Simulation summary

strontium nickel manganese arsenide (SrNiMnAs2) [I-4m2] was studied in r²SCAN, where its electronic DOS in a window of about ±0.2 eV centered on the Fermi energy equals 0.479 states/eV per atom, its spin polarization around the Fermi energy equals 65.16 % and its maximum spin magnetic moment on a single atom equals 3.646 μ_B.
Within PW91, PbSnO3 (lead metastannate) [P4mm] is found to have a calculated minimum direct energy gap of 2.546 eV. Experimentally, PbSnO3 (Fd-3m) has a band gap of 2.8 eV (powder, UV-vis diffuse reflectance).
Within PET-OMat-S (machine-learned potential), CaTiCo10 [P6/mmm] is found to have a bulk modulus of 139 GPa.
Within PET-OMAD-S+D3(BJ) (machine-learned potential), cuprite (cuprous oxide) (+3% (001) biaxial strain) (remark: without LO-TO splitting) is found to have a highest Γ-point phonon frequency of 696 cm⁻¹. In experiments on unstrained Cu2O (cuprite, Pn-3m), the highest zone-centre phonon is 605 cm⁻¹ (single crystal, infrared reflectance with Kramers-Kronig transformation).
Within LDA, MnCuZn2 [P4/mmm] is found to have a V/N of 12 Å3/atom.
Within MACE-MPA-0 (machine-learned potential), CoCu5 intermetallic [P4/mmm] (remark: without LO-TO splitting) is found to have a highest Γ-point phonon frequency of 231 cm⁻¹.
manganese iron tin germanide (Mn3Fe3SnGe) [P-6m2] (under 2.5 GPa pressure) was studied in CHGNet 0.3.0 (machine-learned potential), where its V/N equals 12 Å3/atom.
Within PBE, scandium tantalum niobium oxide (Sc2TaNbO8) [P2] is found to have a V/N of 12 Å3/atom.
niobium tungsten molybdenum selenide (NbW2MoSe8) [Imm2] (+0.75% (010) biaxial strain) was studied in GFN1-xTB (tight binding), where its V/N equals 19 Å3/atom.
WSSe [P3m1] (+0.8% (0001) biaxial strain) was studied in PBE+D3(BJ), where its V/N equals 19 Å3/atom.
Within LDA, titanium hafnium carbide (TiHfC2) [R3m] is found to have a V/N of 14 Å3/atom.
Al2PBi [R-3m] (+2.4% (0001) biaxial strain) was studied in PET-MAD-S 1.6 (machine-learned potential), where its strain energy Es equals 11.01 meV/atom and its average in-plane stress (tensile positive) equals 3.428 GPa.
calcium magnesium fluoride (Ca3MgF8) [Cmmm] ((010)-plane biaxial strain: -3%, cell clamped out of plane) was studied in PBEsol, where its calculated minimum direct energy gap equals 7.022 eV.
TaTiSe2Te2 [P3m1] was studied in rev-vdW-DF2, where its V/N equals 25 Å3/atom.
MoTi2VO8 [Cmm2] was studied in PET-OMat-S (machine-learned potential), where its V/N equals 11 Å3/atom.
Within BLYP, manganese cobalt sulfide (Mn3Co3S8) [R-3m] (-1.2% (0001) biaxial strain) is found to have an electronic DOS in a window of about ±0.4 eV centered on the Fermi energy of 0.626 states/eV per atom, a spin polarization around the Fermi energy of 10.49 % and a maximum spin magnetic moment on a single atom of 2.661 μ_B.
Within r²SCAN, Pt3PdGe2Si2 [Pm] ((010)-plane biaxial strain: +1.5%, cell clamped out of plane) is found to have an average nearest-neighbor distance of 2.457 Å, a minimum first-shell distance around Pt of 2.400 Å and a maximum first-shell Pt–neighbour separation r_max of 3.177 Å.
Within rigid-ion Morse (force field), TiSiO4 (titanium orthosilicate) [Pmma] is found to have an isotropic shear modulus μ (Hill approximation) of 33.11 GPa, a Young's modulus (Voigt–Reuss–Hill average) of 90.19 GPa, a Poisson's ratio from the Hill-averaged bulk and shear moduli of 0.362, a longitudinal sound velocity vl (polycrystalline) of 8.884 km s⁻¹, a shear sound speed (polycrystalline) of 4.133 km s⁻¹ and a Debye temperature ΘD from the average sound velocity of 510.7 K.
Al3PAs2 [Cmc21] (+1.5% uniaxial deformation along [010]) was studied in rSCAN, where its conduction-band effective mass equals 0.32 m₀.
T1-phase NaNbO3 [Cmcm] (-3% biaxial strain in the (001) plane) was studied in PBEsol, where its lattice parameter along the a axis equals 7.489 Å, its b-axis length equals 7.572 Å, its c lattice constant equals 7.929 Å, its mass density equals 4.842 g/cm³, its average nearest-neighbor distance equals 2.042 Å and its minimum first-shell distance around Na equals 2.313 Å. In the lab, unstrained NaNbO3 (lueshite, Pbcm) shows a density of 4.44 g/cm³.
Within LDA, yttrium scandium gallium nitride (YSc2GaN4) [I4/mmm] is found to have a V/N of 11 Å3/atom.
SnSi5C4Ge2 [P3m1] was studied in TPSS, where its electronic DOS in a window of about ±0.4 eV centered on the Fermi energy equals 0.157 states/eV per atom.
Within PET-MAD-S 1.6 (machine-learned potential), GaAl2PAs2 [P3m1] (-1.2% (0001) biaxial strain) is found to have a strain energy Es of 3.347 meV/atom and an average in-plane stress (tensile positive) of -2.048 GPa.
InBr (indium(I) bromide) [Cmcm] (under 3 GPa pressure) was studied in HSE06@PBE, where its calculated band-gap energy equals 0.8 eV. In experiments on InBr (Cmcm), the band gap is 2.13 eV (an indirect exciton gap, at 2 K, by wavelength-modulated absorption, on a single crystal).